First-principles data

Task: estimate the r²SCAN result for ZrLaAsO in P4/nmm.
Answer: volume 21.2 Å³ per atom

Q: What does r²SCAN give for Sc₅Si₂S₂ in Cmce?
A: The volume is 18.1 Å³ per atom.

Q: What does r²SCAN give for Ti₆Sb₂S in P6̄2m?
A: The volume is 17.1 Å³ per atom.

Q: What does r2SCAN+rVV10 give for La₃AsTe₂ in P3̄m1?
A: The volume is 32.2 Å³ per atom.

Task: estimate the r²SCAN result for Zn₃Nb₂Ti₃ in Immm.
Answer: volume 16.2 Å³ per atom

Q: What does r²SCAN give for CuSrRaO₃ in C2/m?
A: The volume is 16.4 Å³ per atom.

Q: What does r2SCAN+rVV10 give for HgCs₃I₃ in R3̄?
A: The volume is 59.7 Å³ per atom.

Task: estimate the r²SCAN result for Ga₂LaCa₃ in Pmc2₁.
Answer: volume 29.6 Å³ per atom

Q: What does r²SCAN give for Os₃MgK₂O₁₂ in R3̄m?
A: The volume is 14.8 Å³ per atom.

Q: What does r²SCAN give for GaAgSc in C2/m?
A: The volume is 18.6 Å³ per atom.

Q: What does r2SCAN+rVV10 give for C₉H₃N₃ in C2/c?
A: The volume is 12.7 Å³ per atom.
Experimentally, it has a volume of 13.50 Å³/atom (153 K, diffraction).

Task: estimate the r²SCAN result for Cu2PdGeSe4 in I-42m.
Answer: volume 21.7 Å³ per atom

Q: What does r²SCAN give for AlMg₁₄Sb in Amm2?
A: The volume is 22.2 Å³ per atom.

Task: estimate the r²SCAN result for Zn₄Au₃Mg in Immm.
Answer: volume 15.7 Å³ per atom

Task: estimate the r²SCAN result for WNdO₄Cl in C2/m.
Answer: volume 18.9 Å³ per atom

Q: What does r²SCAN give for CaCr4S8 in R-3m?
A: The volume is 20.6 Å³ per atom.

Q: What does r2SCAN+rVV10 give for C₁₁H₁₄ClNO₂ in P2₁?
A: The volume is 9.2 Å³ per atom.

Q: What does r²SCAN give for Zn₃Ba₂KF₁₂ in R3̄m?
A: The volume is 14.6 Å³ per atom.

Task: estimate the r²SCAN result for ordered K₁.₅Na₀.₅ZrO₃ in C2/m.
Answer: volume 14.6 Å³ per atom

Q: What does r²SCAN give for Eu2ScNbO7 in Imma?
A: The volume is 13.0 Å³ per atom.

Q: What does r²SCAN give for GaZn₂Ti in P4/mmm?
A: The volume is 14.7 Å³ per atom.

Task: estimate the r2SCAN+U result for Na2MnF4 in Pbam.
Answer: volume 12.6 Å³ per atom

Task: estimate the r²SCAN result for Zr4Ni in P-1.
Answer: volume 20.5 Å³ per atom

Task: estimate the r²SCAN result for NaPbClF2 in Cmcm.
Answer: volume 18.9 Å³ per atom